DFT results

Formula, Space group, Case, experiment, Functional, Remark, Result
Ga3Cu2, P-3m1, -, -, r2SCAN+SOC, -, volume 14.9 A^3/atom
AgK2Cs3Sb2, R-3m, -, -, r2SCAN+SOC, -, volume 41.8 A^3/atom
delafossite CuYO2, R-3m, +4.5% [11-20]/[1-100] shear strain, unstrained CuYO2 (phase not stated): optical gap = 3.5 eV, mBJ, -, theoretical band gap Eg 2.61 eV
RhIrHf2, Fm-3m, -, -, r2SCAN+D3(BJ)-ATM, -, formation enthalpy -0.94 eV atom⁻¹
Al4PtLaGe2, R-3m, -, -, PBEsol, -, elastic modulus C33 159.4 GPa; elastic modulus C44 46.82 GPa; Poisson's ratio (Hill) 0.273; aggregate compressional wave velocity VP 5.107 km/s; S-wave velocity of the polycrystalline material 2.854 km/s; ΘD (elastic) 347.7 K
Mn2B, I4/mcm, +2% biaxial strain in the (100) plane, unstrained Mn2B (I4/mcm): volume = 9.29 Å³/atom (diffraction), HSE06, -, volume 8.5 A^3/atom
NiSi, Pmmn, +1.12% [001]/[010] shear strain, -, vdW-DF3-opt2, -, electronic density of states near the Fermi level (within about 0.2 eV) 0.276 states/eV per atom; ⟨vF⟩ 5.883 10⁵ m/s
AlB3N3Sb, R3m, -, -, r2SCAN, -, theoretical density 4.600 g/cm3; ⟨dNN⟩ 1.691 Å; lattice parameter along the a axis 2.824 Å; c lattice constant 35.00 Å; average of the 3 shortest interatomic distances from the Sb site 2.813 Å
InAuRb2Br4, P2/m, -, -, r2SCAN, -, volume 39.2 A^3/atom
ordered Sr0.5Ca0.5O, I41/amd, -, -, SevenNet-l3i5 (machine-learned potential), -, volume 15.9 A^3/atom
Ga2Fe2La, I4/mmm, -, -, HSE06, -, volume 19.6 A^3/atom
SnPt2HfCa, I-4m2, -, -, rev-vdW-DF2, without LO-TO splitting, highest Γ-point phonon frequency 185 cm⁻¹